1. ZrRuB [No. 189]: DFT (PBEsol) volume 13.0 Å³/atom
2. InBAl2N4 [No. 25]: PET-MAD-S 1.6 (machine-learned potential) volume 10.6 Å³/atom
3. ordered In0.25Al0.75N [No. 6], +4.5% biaxial strain in the (001) plane: DFT (PBE) volume 12.6 Å³/atom
4. Ga4TeSe3 [P3m1], -1.5% uniaxial strain along [1-100]: PET-OMAD-S+D3(BJ) (machine-learned potential) volume 23.9 Å³/atom
5. RuRh [C2], at 12 GPa: DFT (r2SCAN) volume 13.2 Å³/atom
6. ScPb2NbO6 [Pmm2]: TPSS volume 13.9 Å³/atom
7. PdPt3Ge4 [No. 6]: DFT (PBE) volume 16.8 Å³/atom
8. TaW6 [No. 69], +2% biaxial strain in the (010) plane: GFN1-xTB (tight binding) volume 17.4 Å³/atom
9. Zn2Ga3AlO8 [R-3m], -1.5% biaxial strain in the (0001) plane: DFT (PBEsol) volume 10.0 Å³/atom
10. GaN [P63/mmc]: rev-vdW-DF2 volume 15.7 Å³/atom; vs measured: GaN (P63mc): volume = 11.52 Å³/atom (diffraction)
11. ZnHfF6 [No. 225], -2.4% biaxial strain in the (110) plane: DFT (PBEsol) volume 15.8 Å³/atom
12. ordered GaTe0.5Se0.5 [No. 187], at 4 GPa: DFT (LDA) volume 24.1 Å³/atom
13. Sc2BiAlO6 [R3]: DFT (r2SCAN) volume 11.9 Å³/atom
14. GeSi3 [Fmm2], +2% biaxial strain in the (100) plane: DFT (LDA) volume 21.9 Å³/atom
15. rhombohedral AgBiSe2, +1.2% biaxial strain in the (11-20) plane: SevenNet-0 (machine-learned potential) volume 25.6 Å³/atom; vs measured: unstrained AgBiSe2 (R-3m): volume = 24.77 Å³/atom (diffraction)
16. WReSe4 [P21/m]: rev-vdW-DF2 volume 21.1 Å³/atom
17. PdIrGe [P63/mmc], at 8 GPa: DFT (PBEsol) volume 13.9 Å³/atom
18. ordered Cd0.5Mg0.5S0.5Se0.5 [No. 156]: SevenNet-l3i5 (machine-learned potential) volume 26.6 Å³/atom
19. ordered W0.5Mo0.5O3 [No. 35], started as Cmm2 (form 1): DFT (PBE) volume 14.4 Å³/atom
20. Al3B4N7 [No. 8]: r2SCAN+rVV10 volume 10.7 Å³/atom
21. Ga2SiO5 [Pnnm], -0.5% biaxial strain in the (010) plane: SevenNet-l3i5+D3(BJ) (machine-learned potential) volume 11.8 Å³/atom
22. ordered Sc0.5Ga0.5N [No. 156]: SevenNet-l3i5 (machine-learned potential) volume 13.2 Å³/atom
23. Ge5Si6C5 [Cm], at 4 GPa: DFT (LDA) volume 13.7 Å³/atom
24. ZnHgSeTe [P3m1]: DFT (r2SCAN) volume 28.9 Å³/atom